First-principles data

When MgHg2Te3 (space group Cm) is calculated with HISS, the theoretical maximum gap around the Fermi energy is 1.426 eV and the theoretical highest occupied to lowest unoccupied eigenvalue gap is 1.426 eV. When neutral arsenic on the antimony site (site 5 of 5) in Al₆AsSb₅ (space group Cm) (periodic cell with 48 atoms) is calculated with MN15, the theoretical maximum gap around the Fermi energy is 2.700 eV and the theoretical highest occupied to lowest unoccupied eigenvalue gap is 2.700 eV. We ran HISS on Ir substituting for Bi (site 2 of 2) in rhombohedral BaBiO3 (space group R-3) (1 in 8) and found that its theoretical maximum gap around the Fermi energy is 1.053 eV, its theoretical highest occupied to lowest unoccupied eigenvalue gap is 1.053 eV, its total spin moment per cell is 2 μ_B and its highest spin magnetic moment among all atomic sites is 1.173 μ_B. We ran HSE on Zr substituting for V in NbVO5 (space group Pnma) (1 in 4) and found that its theoretical maximum gap around the Fermi energy is 2.423 eV and its theoretical highest occupied to lowest unoccupied eigenvalue gap is 0.000 eV. When molybdenum incorporated on the zinc sublattice in kesterite copper zinc germanium sulfide (substituted fraction x = 1/4) is calculated with HISS (remark: doubtful), the theoretical maximum gap around the Fermi energy is 1.104 eV. Experiment gives undoped Cu2ZnGeS4 (I-4) a band gap of 2.11 eV (10 K, optical transmission). When a neutral vacant zinc site (site 2 of 2) in MgHgZnS₃ (space group P3m1) (periodic cell with 48 atoms) is calculated with HSE, the theoretical maximum gap around the Fermi energy is 1.693 eV, the total spin moment per cell is 2 μ_B and the highest spin magnetic moment among all atomic sites is 0.320 μ_B. We ran HSE on Sn₂GeSi₃N₈ (space group R3m) and found that its theoretical maximum gap around the Fermi energy is 2.969 eV and its theoretical highest occupied to lowest unoccupied eigenvalue gap is 2.969 eV. We ran HISS+SOC on a neutral Sb-on-Bi antisite in Li2BiSbTe4 (space group P2/m) (32-atom cell) and found that its theoretical maximum gap around the Fermi energy is 0.715 eV and its theoretical highest occupied to lowest unoccupied eigenvalue gap is 0.715 eV. We ran DD-RSH-CAM on alumina (space group Cm) and found that its theoretical maximum gap around the Fermi energy is 8.743 eV and its theoretical highest occupied to lowest unoccupied eigenvalue gap is 8.743 eV. As measured, Al2O3 (α (sapphire), R-3c) has a band gap of 8.8 eV. We ran DD-RSH-CAM on lutetium incorporated on the scandium sublattice in perovskite yttrium scandate (substituted fraction x = 1/8) and found that its theoretical maximum gap around the Fermi energy is 7.793 eV and its theoretical highest occupied to lowest unoccupied eigenvalue gap is 7.793 eV. Experiment gives YScO3 (phase not stated) a band gap of 5.8 eV (film, co-sputtered on Ge). We ran r2SCAN+D3(BJ) on germanium incorporated on the indium sublattice (site 2 of 2) in In₂GaAl₃P₆ (space group Pm) (substituted fraction x = 1/4) and found that its theoretical maximum gap around the Fermi energy is 0.942 eV and its theoretical highest occupied to lowest unoccupied eigenvalue gap is 0.000 eV. When a neutral vacant strontium site in strontium zinc oxide (space group P3₁21) (periodic cell with 36 atoms) is calculated with HSE, the theoretical maximum gap around the Fermi energy is 3.281 eV, the theoretical highest occupied to lowest unoccupied eigenvalue gap is 0.094 eV, the total spin moment per cell is 2 μ_B and the highest spin magnetic moment among all atomic sites is 0.397 μ_B. Experiment gives SrZnO2 (Pnma) a band gap of 3.95 eV (nanostructure, optical absorption edge). We ran HSE on Se substituting for S in AgPS (space group Pnma) (1 in 8) and found that its theoretical maximum gap around the Fermi energy is 0.829 eV and its theoretical highest occupied to lowest unoccupied eigenvalue gap is 0.829 eV. We ran HSE on S substituting for O (3-fold site) in MgNi4O8 (space group R-3m) (1 in 16) (remark: not the ground state) and found that its theoretical maximum gap around the Fermi energy is 1.700 eV, its theoretical highest occupied to lowest unoccupied eigenvalue gap is 1.700 eV, its total spin moment per cell is 4 μ_B and its highest spin magnetic moment among all atomic sites is 1.720 μ_B. We ran HSE on orthorhombic gallium(III) selenide and found that its theoretical maximum gap around the Fermi energy is 1.648 eV and its theoretical highest occupied to lowest unoccupied eigenvalue gap is 1.648 eV. Measurements on Ga2Se3 (β, Cc) find a band gap of 1.96 eV (300 K, indirect, electroabsorption). When Mg₃Hf₂TiN₆ (space group C2/m) is calculated with r²SCAN, the theoretical maximum gap around the Fermi energy is 1.087 eV and the theoretical highest occupied to lowest unoccupied eigenvalue gap is 1.087 eV. We ran LC-ωPBE on P substituting for N in WN2 (space group Fd-3m) (1 in 16) and found that its theoretical maximum gap around the Fermi energy is 4.564 eV and its theoretical highest occupied to lowest unoccupied eigenvalue gap is 4.564 eV. When Ge₇Si (space group Pm) is calculated with HSEsol, the theoretical maximum gap around the Fermi energy is 0.464 eV and the theoretical highest occupied to lowest unoccupied eigenvalue gap is 0.464 eV. When arsenic incorporated on the tellurium sublattice in Ra₂TeF₂ (space group I4/mmm) (substituted fraction x = 1/5) is calculated with HSE (remark: doubtful: the run may have ended in a false, metastable or unconverged electronic or spin state), the theoretical maximum gap around the Fermi energy is 2.295 eV. We ran HSE on tin incorporated on the antimony sublattice (site 4 of 4) in HgGa₄Sb₄Se (space group Cm) (substituted fraction x = 1/12) and found that its theoretical maximum gap around the Fermi energy is 0.251 eV and its theoretical highest occupied to lowest unoccupied eigenvalue gap is 0.000 eV. When germanium incorporated on the copper sublattice in delafossite YCuO₂ (space group R3̄m) (substituted fraction x = 1/7) is calculated with HSE, the theoretical maximum gap around the Fermi energy is 0.960 eV, the theoretical highest occupied to lowest unoccupied eigenvalue gap is 0.960 eV and the total spin moment per cell is 1 μ_B. Measurements on undoped YCuO2 (phase not stated) find an optical gap of 3.5 eV. When a 2D slab of MnTeMoO₆ is calculated with HISS, the theoretical maximum gap around the Fermi energy is 4.136 eV, the theoretical highest occupied to lowest unoccupied eigenvalue gap is 4.136 eV and the highest spin magnetic moment among all atomic sites is 4.451 μ_B. We ran B3LYP on nitrogen incorporated on the oxygen sublattice (next to 2 H) in H₂FePO₅ (space group C2/c) (5% N-doped) (remark: not the ground state) and found that its theoretical maximum gap around the Fermi energy is 1.806 eV, its theoretical highest occupied to lowest unoccupied eigenvalue gap is 1.806 eV, its total spin moment per cell is 19 μ_B and its highest spin magnetic moment among all atomic sites is 4.123 μ_B. We ran HSE on Rb₆K₆Pd₆SiC₁₁ (space group P31m) and found that its theoretical maximum gap around the Fermi energy is 1.799 eV and its theoretical highest occupied to lowest unoccupied eigenvalue gap is 1.799 eV.